First-principles data

PBE0 run on ordered Sn0.125Si0.875 (P-43m), +0.5% biaxial strain parallel to (001) finished: calculated E_g (direct) = 1.510 eV
PBEsol run on CuCr2O4 (Fd-3m) (remark: doubtful) finished: N(E) within ~0.4 eV of E_F = 0.514 states/eV per atom, spin polarization ratio near the Fermi energy = 98.24 %
EAM (force field) run on Cu4Pt (Immm) (remark: doubtful: it relaxed to a cell whose proportions differ from the given one's by over 8%) finished: Hill shear modulus = 50.33 GPa, E_Hill = 135.1 GPa
MACE-MPA-0 (machine-learned potential) run on CuCo2Ta (P3m1) finished: atomic volume = 13 Å³ per atom
PBEsol run on ordered Cs0.5Rb0.5H (P4/mmm) (remark: without LO-TO splitting) finished: highest-frequency Γ mode without LO–TO splitting = 717 cm-1
r²SCAN+rVV10 run on Ge3C (P3m1) finished: atomic volume = 17 Å³ per atom
r²SCAN run on Na2TaNbO6 (Pmm2), at 12 GPa (remark: doubtful) finished: shortest Nb nearest-neighbor distance = 1.846 Å
MACE-MPA-0 (machine-learned potential) run on NbO2 (niobium dioxide) (C2/m) finished: atomic volume = 14 Å³ per atom; vs experimental value: NbO2 (I41/a): volume 11.69 Å³/atom (diffraction)
PET-OMat-S (machine-learned potential) run on Ir3LaGeSi (P6/mmm), -4.5% biaxial strain parallel to (0001) finished: E_strain = 82.64 meV atom⁻¹, avg. in-plane stress (+ = tension) = -18.37 GPa
SevenNet-0 (machine-learned potential) run on Zr2SiN4 (Cc) finished: heat of formation = -1.3 eV/atom
HSE06 run on ordered In0.5Ga0.5Te, freestanding sheet (remark: doubtful) finished: IP = 5.8 eV
GFN1-xTB (tight binding) run on ordered Ga0.25Al0.75As (Cm), Cm-ordered, unlike-pair fraction 46% finished: relative energy taking the Cm atomic ordering with 42% unlike-species pairs as zero = -1.146 meV atom⁻¹
PBEsol run on Nb2VCN2 (P-6m2), in the TaNb2CN2 lattice finished: N(E) within ~0.2 eV of E_F = 0.478 states/eV per atom, Drude plasma energy ħω_p averaged over directions = 3.534 eV, intraband plasma frequency ω_p (E ∥ ab) = 4.201 eV, direction-averaged resistivity scaling figure of merit (ρ_0λ) = 15.34 10⁻¹⁶ Ω m², in-plane ρλ product = 10.93 10⁻¹⁶ Ω m², ρλ along the c-axis = 79.35 10⁻¹⁶ Ω m²
PBE+D3 run on SnS2 (I-42d) finished: heat of formation = -0.4 eV/atom; vs experimental value: SnS2 (P-3m1): formation enthalpy -167.4 kJ/mol (298 K)
r²SCAN run on NiCoSi4 (P4/nmm) finished: N(E) within ~0.4 eV of E_F = 0.182 states/eV per atom
PBEsol run on RuNi (Pm-3m), pressure: 1.5 GPa finished: atomic volume = 12 Å³ per atom
vdW-DF-C09 run on NiAs-type titanium monosulfide, -1.5% uniaxial deformation along [11-20] (remark: without LO-TO splitting) finished: highest-frequency Γ mode without LO–TO splitting = 361 cm-1
LDA run on CsCl-type CuZr, -1.5% biaxial strain parallel to (001) finished: atomic volume = 16 Å³ per atom
PBE run on GeSi5N8 (R-3m) finished: atomic volume = 9 Å³ per atom
PBE run on ordered InAs0.5Sb0.5 (P-4m2) finished: C44 = 27.04 GPa, ν_H = 0.286, empirically predicted hardness H_V = 3.144 GPa, longitudinal wave speed c_L in a polycrystal = 3.616 km/s, aggregate shear-wave velocity V_S = 1.980 km/s, Debye temperature derived from elastic moduli = 204.2 K
r²SCAN run on Mn2Cr2Bi2O9 (Pbam) finished: largest on-site spin moment = 4.360 μB
PBE run on Zn3SeTe2 (Cmc21), +1.5% biaxial strain in the (001) plane finished: calculated bandgap energy = 0.9 eV
r²SCAN+rVV10 run on ordered Ge0.5Sn0.5C (P-6m2) finished: calculated E_g (direct) = 1.575 eV
PBE run on Pt2HfSi (P21/m) finished: atomic volume = 17 Å³ per atom
SevenNet-0 (machine-learned potential) run on Sn5Li13 (P-3m1), pressure: 6 GPa finished: atomic volume = 16 Å³ per atom; vs experimental value: Sn5Li13 (P-3m1) at ambient pressure: volume 18.20 Å³/atom (diffraction)
rev-vdW-DF2 run on InS (indium monosulfide) (C2/m), +0.5% biaxial strain parallel to (001) finished: direction-averaged hole mass m_h (harmonic mean) = 0.303 m0
PBEsol run on cubic tin telluride, +0.75% biaxial strain parallel to (0001) finished: softest optical mode frequency at q = 0 (negative if unstable) = 21.45 cm-1
r²SCAN run on Na2H6SeSO10 (P1) finished: conduction-band effective mass = 0.80 m0
PBEsol run on LuAlO3 (LuAP) (I4/mcm) finished: heat of formation = -3.4 eV/atom
PBE run on 6H-silicon carbide (remark: doubtful: it includes the strain energy of another functional's geometry) finished: heat of formation = -0.3 eV/atom; vs experimental value: formation enthalpy -65.2 kJ/mol, or -0.338 eV/atom (6H, 298 K)
PBE run on TaW2N3 (P-6m2) finished: atomic volume = 10 Å³ per atom
r²SCAN run on ordered Ge0.5Si1.5C3 (Cm) finished: length of lattice vector a = 16.37 Å, lattice parameter b = 2.796 Å, cell length c = 4.415 Å, density = 3.879 g/cm^3, ⟨d_NN⟩ = 1.722 Å, conventional unit cell angle β = 104.0 degrees